We ran HSE on LaRuSn in P4/nmm, no. 129 (remark: without LO-TO splitting) and found that its top zone-centre optical mode is 209 1/cm. We ran GGA-PBEsol on In2AlGa3P6 in P1, no. 1 (remark: without LO-TO splitting) and found that its top zone-centre optical mode is 432 1/cm. When InGa2Al2P5 in I-4m2, no. 119 is calculated with r²SCAN (remark: without LO-TO splitting), the top zone-centre optical mode is 455 1/cm. When Al4TeSeS2 in R3m, no. 160 (under 2 GPa) is calculated with rVV10 (remark: without LO-TO splitting), the top zone-centre optical mode is 460 1/cm. When SiGe in P-4m2 is calculated with r²SCAN (remark: without LO-TO splitting), the top zone-centre optical mode is 479 1/cm. Experimentally, Si0.5Ge0.5 (diamond-type random alloy, Fd-3m) has a highest zone-centre phonon of 490 cm⁻¹ (film, 300 K, Raman scattering). When CaClI in C2/m, no. 12 (under 1.5 GPa) is calculated with r²SCAN+D3(BJ) (remark: without LO-TO splitting), the top zone-centre optical mode is 256 1/cm. When L12 PtCu3 (under 3 GPa) is calculated with PET-OMAD-S (machine-learned potential) (remark: without LO-TO splitting), the top zone-centre optical mode is 243 1/cm. When SnHg3STe3 in Pmm2, no. 25 is calculated with r²SCAN (remark: without LO-TO splitting), the top zone-centre optical mode is 262 1/cm.